Simulation summary

derived from AMSET without the carriers' screening of phonons (r²SCAN's bands fitted to HSE06's, with spin-orbit coupling), and from the phonons' Boltzmann equation (r²SCAN+rVV10) predicts that HgSe4 (space group P3121, No. 152) (temperature: 600, bands: hse06, carriers: electrons, doping: 19) has a peak n-type ZT at 600 K with the lattice thermal conductivity scaled from 300 K of 0.96.

Boltzmann equation in the hybrid HSE06 predicts that Mg3VO4 (space group Pm-3m) (temperature: 300) has a HSE06-BTE average phonon linewidth normalized by frequency at 300 K of 0.73 % and an off-diagonal share of the lattice thermal conductivity at 300 K in an HSE06 BTE calculation of 1.37 %.

r2SCAN meta-GGA predicts that hexagonal BaAl2O4 (space group P63, No. 173) has a ρ_calc of 4.07 g/cc, a signed distance to the hull of all other phases (positive above) of -23 meV/atom and a cohesive energy E_c of 6.27 eV per atom.

r²SCAN+rVV10 predicts that NaBiTe2 (space group Fd-3m, No. 227) has a volume of 32.1 Å3/atom.

r²SCAN+U predicts that FeNbO4 (space group P21212, No. 18) has a shear modulus G of 78 GPa and an elastic modulus of 208 GPa.

r²SCAN+rVV10 predicts that PbY2Mn3Te14 (space group P4mm, No. 99) has a ρ_calc of 6.20 g/cc, a signed distance to the hull of all other phases (positive above) of 108 meV/atom, a cohesive energy E_c of 3.42 eV per atom and a density of states at the Fermi level of 0.39 per eV per atom.

r2SCAN meta-GGA gives Si29C31 (space group Cm, No. 8) (remark: without LO-TO splitting) an ω_max(Γ) of 964 cm⁻¹.

r2SCAN meta-GGA gives ScSbO4 (space group I41md, No. 109) (temperature: 300) a lattice contribution to the thermal conductivity at 300 K, maximized over direction (Boltzmann equation, r2SCAN functional) of 22.06 W/m·K, a directionally averaged lattice thermal conductivity κ_l at 300 K for a monoisotopic composition (Peierls–Boltzmann equation, r2SCAN) of 19.63 W/m·K, a relative weight of four-phonon processes in the scattering of heat-conducting phonons at 300 K (r2SCAN Boltzmann transport) of 2.9 %, a r2SCAN BTE mean free path Λ_50 at 50% thermal conductivity accumulation at 300 K of 73.4 nm, an aa component of the lattice thermal conductivity tensor at 300 K (BTE with r2SCAN force constants) of 18.31 W/m·K and a b-axis κ_l at T = 300 K obtained by solving the BTE with the r²SCAN functional of 18.31 W/m·K.

r2SCAN meta-GGA gives SrCaZnP2 (space group Cmc21, No. 36) a magnetization M of 0.00 μB per atom.

r2SCAN meta-GGA gives Zr5Ti3Tc (space group R3, No. 146) a shear modulus G of 21 GPa and an elastic modulus of 60 GPa.

r2SCAN meta-GGA predicts that CuAuSiTe3 (space group Cc, No. 9) has a shear modulus G of 24 GPa and an elastic modulus of 62 GPa.

PBE0 predicts that BaSr7Ac8Ga8Ti8O48 (space group F-43m, No. 216) has a ρ_calc of 7.36 g/cc and a signed distance to the hull of all other phases (positive above) of 7 meV/atom.

r²SCAN+U gives HfVO4 (space group P21/c, No. 14) a formation energy of -3.10 eV per atom.

r2SCAN meta-GGA predicts that the Ca3Mg6Ge2Si3(11-22) surface (space group P63/m, No. 176) (remark: may be polar) has a surface energy of 0.94 J m⁻².

DFT (PBEsol) predicts that Zr2MoN2 (space group P4/nmm, No. 129) has a ρ(300 K) for 8 nm × 8 nm wire of 22.4 uOhm cm.

r²SCAN+rVV10 gives Li2CN2 (space group Pnnm, No. 58) a volume of 10.2 Å3/atom. In the lab, Li2CN2 (I4/mmm) shows a volume of 11.78 Å³/atom (diffraction).